Calculated properties

Rb$_{2}$ZrO$_{8}$P$_{2}$ (Pnma, no. 62) / r²SCAN / formation energy -2.69 eV per atom
Bi$_{4}$Dy$_{5}$Te (I4/m, no. 87) / r2SCAN+rVV10 / density 9.73 g/cm³ / energy above competing phases 0 meV/atom / states at Fermi level 0.22 per eV per atom
SnY$_{5}$Te$_{5}$ (C2/m, no. 12), interstitial sulfur / r2SCAN+rVV10 / volume that one added S atom takes up 25.8 Å³ / change of the cell's net moment with one S atom added 0.00 μB
GaLi$_{3}$SiO$_{5}$ (Pna2$_{1}$, no. 33) / r²SCAN / density 3.26 g/cm³ / energy above competing phases -8 meV/atom / cohesive energy 5.18 eV/atom
WCdMg$_{2}$O$_{6}$ (R3, no. 146) / a hybrid's calculation of manganese's light (HSE06 ΔSCF on r2SCAN+U's structure, scaled to measurement) / energy of Mn²⁺'s emission 1.639 eV
BaGe$_{3}$ (P6$_{3}$/mmc, no. 194) / r2SCAN+rVV10 / formation energy -0.42 eV per atom
half-Heusler YPdBi (F-43m), (100) surface / r²SCAN / work function 3.53 eV
Ti5TaN6 (C2/m), (131) surface / r²SCAN (remark: on (131), O next to Ta, H to N and Ta) / barrier to splitting adsorbed H2O in r2SCAN 0.33 eV / transition-state energy for splitting H2O in r2SCAN -0.371 eV
Fe2Ni5Ga (Fmmm) / r²SCAN / spin polarisation of the current, negative for the minority spin 61 % / lowest plasma frequency of any direction 4.87 eV / highest plasma frequency of any direction 5.74 eV / resistivity times mean free path 9.9 10⁻¹⁶ Ω m² / resistivity times mean free path, along the best axis 8.2 10⁻¹⁶ Ω m² / resistivity times mean free path, along the worst axis 13.0 10⁻¹⁶ Ω m²
Zn$_{2}$Ti$_{3}$N (P4$_{1}$32, no. 213), (310) slab / r²SCAN / work function 3.97 eV
SnBeCu$_{2}$Te$_{4}$ (I$\bar{4}$, no. 82) / the study of doping limits (r2SCAN, against HSE06's band edges) / n-type doping limit below the conduction-band bottom 0.28 eV / p-type doping limit above the valence-band top -0.15 eV / higher doping limit 0.28 eV
Bi$_{13}$O$_{20}$ (I23, no. 197), (111) slab / r²SCAN (remark: may be polar) / surface energy 0.47 J/m²
NH4CdCl3-type rubidium triiodoplumbate / an optimally tuned hybrid (PBE-based, with a spin-orbit correction) / calculated excess of the least direct gap over the band gap, by the optimally tuned hybrid 0.06 eV
Sb$_{16}$Se$_{21}$S$_{3}$ (P$\bar{1}$, no. 2), interstitial sodium / the study of a defect (r2SCAN+rVV10, against HSE06's band edges) / defect's formation energy in mid-gap, under the growth that favours it 0.83 eV / interstitial's formation energy in mid-gap, from its element -1.36 eV
Cd$_{7}$CrSi$_{8}$As$_{4}$P$_{12}$ (P1, no. 1) / r2SCANh / density 4.18 g/cm³ / energy above competing phases 21 meV/atom
MnGe$_{7}$As$_{8}$Te$_{20}$ (P1, no. 1) / r2SCAN+rVV10 / density 6.24 g/cm³ / energy above competing phases 28 meV/atom / cohesive energy 2.99 eV/atom
Zn$_{2}$Si$_{2}$As$_{3}$P (C2, no. 5) / HSE06 / calculated band gap 1.78 eV
chromatite (calcium chromate(VI)) / HSE06 / electronic permittivity 3.20 / lowest optical vibration at Γ 76 cm⁻¹ / highest vibration at Γ, with the longitudinal shift 1054 cm⁻¹
CdAlSbS (I212121), (102) surface, slab: large / the study of adsorption in HSE06 (starting from r2SCAN's structures) / adsorption energy of H by HSE06 0.26 eV
CdPb$_{23}$O$_{24}$ (Amm2, no. 38) / HSE06+D3 / volume 19.1 Å³ per atom
AuSO$_{2}$AsF$_{6}$ (P2$_{1}$/c, no. 14) / HSE06 / calculated band gap 2.82 eV
paraelectric antimony sulphoiodide / r2SCAN+rVV10 / density 5.17 g/cm³ / energy above competing phases -39 meV/atom / cohesive energy 2.82 eV/atom [observed: density = 5.33 g/cm³ (308 K, X-ray)]
HgHf$_{2}$N (Cmcm, no. 63) / LDA / shear modulus 85 GPa / Young's modulus 221 GPa
Ti$_{3}$Ba$_{2}$O$_{8}$ (C2/m, no. 12) / HSE06 / calculated least direct gap 4.36 eV / calculated band gap with spin-orbit coupling 4.31 eV